## Sn3TiS3Se5 (P3m1), +0.8% uniaxial strain along [1-100]
rVV10 results
mean transverse strain ε_trans: -0.190 %

## Sc2Co2MnFeGe4 (C222)
DFT-LDA results
remark: not the ground state; doubtful
mean atomic volume: 14.3 A^3/atom

## Mg3BeSe2Te2 (Pmm2)
GGA-PBEsol results
εs: 8.6

## Zn2MgS3 (P3m1), -0.5% biaxial strain in the (0001) plane
PET-OMat-S (machine-learned potential) results
mean atomic volume: 21.0 A^3/atom

## In3Pd2 (P-3m1), -1.6% biaxial strain in the (0001) plane
GGA-PBEsol results
remark: doubtful: the k-mesh, or the interpolation on it, may be too coarse; without LO-TO splitting
highest optical phonon frequency at Γ: 190 cm⁻¹

## B3P2Bi (P3m1)
PET-OMAD-S (machine-learned potential) results
compression modulus: 129 GPa

## SiC (Imm2), at 2 GPa
PET-MAD-S 1.6 (machine-learned potential) results
remark: without LO-TO splitting
highest optical phonon frequency at Γ: 894 cm⁻¹
measured: SiC (3C (zinc blende), F-43m) at ambient pressure: highest zone-centre phonon 797.5 cm⁻¹ (292 K, FTIR reflectance)

## AlGa2P2As (Cm), +1.6% uniaxial strain along [100]
r²SCAN results
total energy per atom referenced to zero strain: 2.273 meV per atom
σ (uniaxial, tension positive): 2.156 GPa

## CdCo3Al2 (P4/mmm)
r²SCAN results
basal-plane ρe-ph at 300 K: 6.637 μΩ-cm
phonon-limited resistivity along the c axis at 300 K: 11.40 μΩ-cm
electron-phonon mass enhancement parameter λ: 0.095
electron mean free path at 300 K: 22.05 nm

## ZnNi5Se (P4/mmm)
DFT-LDA results
remark: doubtful: the average over energy may be far from the value at the Fermi level itself, and can even change the other way
DOS near EF (about ±0.2 eV): 0.470 states/eV per atom

## Si5CGe4 (R3m), -1% uniaxial strain along [0001]
GFN1-xTB (tight binding) results
calculated E_gap: 0.00 eV

## V2WC3 (Cm)
GGA-PBEsol results
softest optical mode frequency at q = 0 (negative if unstable): 189.1 cm⁻¹
electron-phonon mass enhancement parameter λ: 0.860
electron mean free path at 300 K: 1.875 nm

## Ag4PdYb (F-43m)
r2SCAN+SOC results
remark: doubtful
DOS near EF (about ±0.2 eV): 1.955 states/eV per atom

## Sc3InN4 (Pmmm)
r²SCAN results
remark: without LO-TO splitting
highest optical phonon frequency at Γ: 607 cm⁻¹

## Al2PAsO8 (Cmmm), on the lattice of Al2PSbO8
r2SCAN+D3(BJ) results
εs: 14.1

## V2RbCsAs4 (F-43m)
LAK results
DOS near EF (about ±0.2 eV): 0.523 states/eV per atom

## Ba4SSe3 (P4/mmm)
GGA-PBEsol results
mean atomic volume: 34.3 A^3/atom

## LaRb3Br6 (R-3)
r²SCAN results
mean atomic volume: 44.2 A^3/atom

## orthorhombic MgSiN2 (Pna21), -2.4% uniaxial strain along [100]
r²SCAN results
longest N bond length in the first coordination shell: 1.748 Å
mean transverse strain ε_trans: 0.632 %

## GaB2NAs2 (P3m1), at 1.5 GPa
HSE results
calculated minimum vertical band gap: 0.907 eV

## InAu3 (Pmm2)
HSE results
DOS near EF (about ±0.2 eV): 0.237 states/eV per atom
mean Fermi velocity ⟨vF⟩: 13.49 10⁵ m/s

## Zn4Hg2TeSSe4 (C2)
r2SCAN+SOC results
calculated E_gap: 0.67 eV

## NbTaHf2Ge2 (Immm), +4.5% shear strain between [001] and [010]
GGA-PBEsol results
DOS near EF (about ±0.2 eV): 0.466 states/eV per atom
total energy per atom referenced to zero strain: 9.038 meV per atom
τ: 3.571 GPa

## Zn2La3Ge (Cmmm)
BEEF-vdW results
calculated E_gap: 0.00 eV